Calculated properties

Crystal & Space group & Case & Theory & Cell volume per atom [A^3/atom] & experiment \\
\hline
orthorhombic perovskite calcium titanium trioxide & - & -1% uniaxial strain parallel to [001] & rigid-ion Morse (force field) & 11 & unstrained CaTiO3 (Pnma): volume = 11.18 Å³/atom (298 K, diffraction) \\
SnSi2O6 & C222 & - & rigid-ion Morse (force field) & 17 & - \\
Ga4TeSeS2 & R3m & - & SevenNet-0+D3(BJ) (machine-learned potential) & 24 & - \\
Ag2CuSn & Pm & +1.2% uniaxial strain along [010] & PBE & 18 & - \\
CrHfCN & Cm & - & PBEsol & 10 & - \\
Cs2HF & R-3m & +1.2% uniaxial strain along [0001] & LDA & 27 & - \\
ordered Sn0.25Si0.25Ge0.5 & R-3m & - & GFN1-xTB (tight binding) & 26 & - \\
hexagonal lanthanum sesquioxide & P-3m1 & (11-20) biaxial strain, ε = -4.5% & MACE-MPA-0 (machine-learned potential) & 16 & unstrained La2O3 (Ia-3): volume = 18.62 Å³/atom (diffraction) \\
TiNiGe2 & Pmn2_1 & -1.5% uniaxial strain parallel to [100] & PBE & 15 & - \\
Al2Cu & I4/mmm & at 3 GPa & PBEsol & 14 & Al2Cu (I4/mcm) at ambient pressure: volume = 14.96 Å³/atom (diffraction) \\
NiAs-type PtPb & - & - & PBE & 23 & volume = 21.49 Å³/atom (diffraction) \\
IrPdNi2Si4 & Pm & - & LDA & 13 & - \\
Cd2SnZnO4 & Amm2 & at 6 GPa & PBE+D3(BJ) & 13 & - \\
SiC & P3m1 & +3% biaxial strain in the (10-10) plane & EDIP (force field) & 11 & unstrained SiC (R3m): volume = 10.35 Å³/atom (diffraction) \\
BaSrHf2O6 & Imm2 & - & r2SCAN & 14 & - \\
RuCuAg & I4mm & - & PET-OMat-S (machine-learned potential) & 14 & - \\